First-principles data

Cr2GeC MAX phase by RPBE → volume 12 Å³/atom
beta-NbPt3 by PBEsol → volume 15 Å³/atom [observed: volume = 15.35 Å³/atom (diffraction)]
Hg3Se2Br2 (C2/m, No. 12) by OFR2 → volume 29 Å³/atom [observed: volume = 28.79 Å³/atom (diffraction)]
YAlO3 (Pnma) by PBE+D3 → volume 10 Å³/atom [observed: YAlO3 (P63/mmc): volume = 12.34 Å³/atom (diffraction)]